First-principles data

Compound	Space group	System	Functional	Remark	Result	measured
tetragonal Ba2TiSnO6	P4/mmm	[001] axis strained uniaxially by +1.2%	PBE	-	energy relative to the unstrained cell 1.162 meV/atom; uniaxial stress, positive in tension 2.419 GPa	-
Ge2STe	Cm	-	PET-MAD-S 1.6 (machine-learned potential)	-	volume 25 Å³ per atom	-
LiCl	P63mc	-1.6% biaxial strain in the (0001) plane	SCAN	-	volume 20 Å³ per atom	unstrained LiCl (Fm-3m): volume = 17.00 Å³/atom (diffraction)
monoclinic Au2CuInSn4	P2/m	[100] axis strained uniaxially by +1.5%	PBEsol	-	volume 23 Å³ per atom	-
Al5GaN6	P4/mmm	-	PET-OMAD-S (machine-learned potential)	-	elastic constant C44 271.4 GPa; Poisson's ratio (Hill average) 0.187; longitudinal speed of sound in a polycrystal 10.54 km/s; transverse speed of sound in a polycrystal 6.539 km/s; elastic Debye temperature 1052 K	-
Zr2HfGeO8	Cm	-	r²SCAN	-	mean distance from the Hf site to its 6 nearest neighbours 2.080 Å	-
simple cubic silicon	-	initial space group: Pm-3m	LAK	-	calculated band gap 0.0 eV	Si (diamond, Fd-3m): band gap = 1.11 eV (298 K)
monoclinic Ge3Si3N8	C2	uniaxial ε_[100] = +1%, ε_⊥ = 0	HSE06@PBE	-	calculated smallest direct gap 4.253 eV	-
trigonal SnSiGe2	P3m1	uniaxial ε_[1-100] = +3%, ε_⊥ = 0	PBE	-	mean distance to the nearest neighbour 2.521 Å; shortest distance from Si to its first shell of neighbours 2.432 Å; longest distance from Si to its first shell of neighbours 2.580 Å	-
tetragonal In2AsSb	P-4m2	-	vdW-DF-cx	doubtful	elastic constant C44 26.80 GPa; Poisson's ratio (Hill average) 0.309; Vickers hardness (empirical estimate) 3.085 GPa; longitudinal speed of sound in a polycrystal 3.666 km/s; transverse speed of sound in a polycrystal 1.925 km/s; elastic Debye temperature 201.7 K	-
cubic magnesium arsenide (Mg3As2)	Pn-3m	+2.4% biaxial strain in (001), no Poisson relaxation	LDA	without LO-TO splitting	highest zone-center phonon 357 cm⁻¹	-
2H-gallium antimonide	-	-	PBEsol	without LO-TO splitting	highest zone-center phonon 221 cm⁻¹	GaSb (zinc blende, F-43m): highest zone-centre phonon = 225.6 cm⁻¹ (Raman scattering)
orthorhombic zinc metasilicate (ZnSiO3)	Ibam	[010] axis strained uniaxially by +0.5%	LDA	-	calculated band gap 3.5 eV	-
monoclinic CsBaSb4	Pm	-	PET-OMat-S (machine-learned potential)	-	bulk modulus 18 GPa	-
Mg6LuSc	P-6m2	-	PBEsol	-	formation energy 0.0 eV per atom	-
cubic MgIr2O4	Fd-3m	+3% biaxial strain in (001), no Poisson relaxation	PET-OMAD-S (machine-learned potential)	-	energy relative to the unstrained cell 23.75 meV/atom; mean in-plane stress, positive in tension 10.17 GPa	-